Calculated properties

| compound | space group | case | measured | functional | remark | result |
|---|---|---|---|---|---|---|
| As1 Bi1 F2 N2 | C2/c | +4.5% shear strain between [001] and [010] | - | PBE+D3(BJ) | doubtful: the k-points may have missed a band edge, or a crossing of bands | m_e* 0.83 m_e |
| HZO | Pmmn | -0.8% biaxial strain in the (001) plane | - | DFT-PBE | - | longest O–neighbour distance in the first coordination sphere 2.069 Å; strain component in the direction normal to (001) 0.354 % |
| beta-TaNO | - | - | - | DFT (LDA) | - | d_min(N–first shell) 2.040 Å; longest N–neighbour distance in the first coordination sphere 2.134 Å |
| lanthanum aluminum oxide | P3m1 | - | La2Al2O6 (R-3c): formation enthalpy = -3588 kJ/mol (298 K) | DFT (r2SCAN) | - | ΔH_f -3.04 eV per atom |
| CdZnS2 | P3m1 | - | - | HSE06@PBE | - | theoretical minimum direct band gap 2.421 eV |
| Mo1 O6 W1 | P4/mmm | +1.5% biaxial strain in the (001) plane, other dimensions held | - | DFT (LDA) | - | energy difference ΔE with respect to the unstrained lattice 12.92 meV atom⁻¹; mean in-plane stress (negative in compression) 9.822 GPa |
| Al1 B1 N2 | P-3m1 | at 6 GPa | - | PBE+D3(BJ) | - | m_e* 0.52 m_e |
| Ge3 Si7 | Cm | +2% biaxial strain in the (100) plane, other dimensions held | - | DFT (LDA) | - | harmonic mean of the directional hole effective masses 0.153 m_e |
| sodium manganese dioxide | P-1 | - | ordered moment = 2.92 μB (for Mn, neutron powder diffraction) | DFT-PBEsol | - | largest on-site spin moment 3.036 Bohr magnetons |
| molybdenum dioxide | Fm-3m | - | MoO2 (P21/c): volume = 10.96 Å³/atom (diffraction) | DFT-PBE | - | V/N 10.1 Å³/atom |
| Si1 Sn1 | Imm2 | - | - | PBE0 | - | theoretical energy gap 0.94 eV |
| O6 Sn1 Sr2 Zr1 | C2/m | - | - | SevenNet-0 (machine-learned potential) | - | ΔH_f -2.78 eV per atom |
| Zn3NiBr8 | - | sheet | - | DFT (LDA) | - | largest on-site spin moment 1.357 Bohr magnetons |
| Co4 Nb1 Ta1 | P-6m2 | -1% biaxial strain in the (0001) plane | - | DFT-PBEsol | doubtful | magnetization M 0.00 μ_B/atom |
| Al8 S3 Se5 | Pm | +0.8% biaxial strain in the (001) plane | - | optB88-vdW | - | m_e* 0.48 m_e |
| zinc pyroarsenate | C2/m | - | - | DFT (r2SCAN) | - | theoretical minimum direct band gap 3.119 eV |
| alpha-aluminium hydride | - | -2.25% biaxial strain in the (10-10) plane | unstrained AlH3 (Pnnm): volume = 9.52 Å³/atom (293 K, diffraction) | DFT-PBE | - | V/N 8.2 Å³/atom |
| Ag1 Ga1 S1 Se1 | P-6m2 | - | - | PBE+D3(BJ) | - | ΔH_f -0.10 eV per atom |
| Ge1 Pb2 Sn1 | P-6m2 | - | - | DFT-PBEsol | - | ρ 7.596 g cm⁻³; average nearest-neighbour interatomic distance 2.794 Å; lattice parameter a 4.127 Å; unit-cell parameter c 17.96 Å; avg. NN distance at the Pb site (4 neighbors) 3.167 Å |
| MnIn2TiO6 | P-6m2 | -2% uniaxial strain along [11-20] | - | revPBE | - | magnetization M 0.39 μ_B/atom |
| Ba1 O2 S1 V1 | Pmm2 | - | - | rev-vdW-DF2 | - | magnetization M 0.16 μ_B/atom |
| α-BiB3O6 | C2 | - | - | MACE-MPA-0 (machine-learned potential) | - | ΔH_f -2.33 eV per atom |
| As1 Ga2 P1 | P-4m2 | on the lattice of In2PAs | - | DFT-PBE | doubtful | single-crystal elastic constant C44 30.87 GPa; isotropic Poisson ratio (VRH) -0.026; speed of sound (longitudinal, polycrystalline) 3.920 km/s; shear sound speed (polycrystalline) 2.807 km/s; Θ_D (elastic) 297.8 K |
| Ba1 Hf2 O6 Sr1 | P4/mmm | - | - | hybrid DFT (HSE06) | - | theoretical energy gap 5.22 eV |